Simulation summary

[PBE+D4] Al3As2P in Imm2, orthorhombic (remark: doubtful: it includes the strain energy of another functional's geometry): formation energy = -0.46 eV per atom
[GGA-PBE] AlN6Sc5 in P4/mmm, tetragonal (remark: doubtful: it includes the strain energy of another functional's geometry): formation energy = -1.73 eV per atom
[SevenNet-l3i5 (machine-learned potential)] half-Heusler MgPtSb in F-43m: formation energy = -0.72 eV per atom
[PET-OMat-S (machine-learned potential)] AsB4NP2 in Amm2, orthorhombic: formation energy = -0.12 eV per atom
[GGA-PBEsol] GeIr3NiSi3 in Pm, monoclinic: formation energy = -0.61 eV per atom
[rev-vdW-DF2] GaB5N4As2 in P3m1: formation energy = -0.52 eV per atom
[GGA-PBE] K2O6SnW in P4/mmm, tetragonal (remark: doubtful: it includes the strain energy of another functional's geometry): formation energy = -1.84 eV per atom
[MACE-MPA-0 (machine-learned potential)] Al2SeS in Pmn21 (remark: doubtful: it relaxed to a cell whose proportions differ from the given one's by over 8%): formation energy = -0.71 eV per atom
[GGA-PBEsol] Al3CuGaMgO8 in R3m, rhombohedral: formation energy = -2.51 eV per atom
[GGA-PBE] CoCu3 in Cmmm, orthorhombic (remark: doubtful: it includes the strain energy of another functional's geometry): formation energy = 0.13 eV per atom
[vdW-DF-cx] GaSbSe2Te in R3m, rhombohedral (remark: doubtful: it includes the strain energy of another functional's geometry): formation energy = -0.23 eV per atom
[GGA-PBE] AlCuO6Ti2 in P4/mmm, tetragonal: formation energy = -1.89 eV per atom
[GGA-PBEsol] monoclinic AlGaO3 in C2/m, monoclinic: formation energy = -2.48 eV per atom
[PBE+D3(BJ)] Ag2ClBr in Fd-3m (remark: doubtful: it includes the strain energy of another functional's geometry): formation energy = -0.48 eV per atom
[SevenNet-l3i5 (machine-learned potential)] rutile-type zirconium oxide: formation energy = -3.29 eV per atom; vs measured: ZrO2 (α, monoclinic, P21/c): formation enthalpy = -263.04 kcal/mol (single crystal, 298.15 K)
[PET-OMAD-S (machine-learned potential)] MoSi2 in Fm-3m: formation energy = 0.22 eV per atom; vs measured: MoSi2 (I4/mmm): formation enthalpy = -132 kJ/mol (298 K, Knudsen effusion)